Simulation summary

Task: estimate the DFT-r2SCAN result for wakefieldite (YVO4).
Answer: average lattice thermal conductivity at 300 K 9.320 W/m-K, κ_lat ⊥ c at 300 K 8.197 W/m-K, c-axis κ_lat at 300 K 11.57 W/m-K and directionally averaged lattice thermal conductivity at 300 K without isotope scattering 9.331 W/m-K
In experiments on it, the thermal conductivity is 8.9 W/(m K) (in the basal plane, 295 K, quasi-one-dimensional flash method) and the thermal conductivity is 9.5 W/(m K) (single crystal, along c, undoped, approximate literature average).

Q: What does DFT-r2SCAN give for Nb3Si5As (space group C2, No. 5) (at the lattice parameters of Nb3Ge5As)?
A: The theoretical band gap is 0.00 eV.

Q: What does PET-OMat-S (machine-learned potential) give for Mo4Pt (space group R-3m, No. 166) (remark: without LO-TO splitting)?
A: The highest optical phonon frequency at Γ is 211 1/cm.

Q: What does DFT-HSE06 give for Ta2V3N5 (space group P-6m2, No. 187)?
A: The electronic DOS in a window of about ±0.2 eV centered on the Fermi energy is 0.040 states/eV per atom.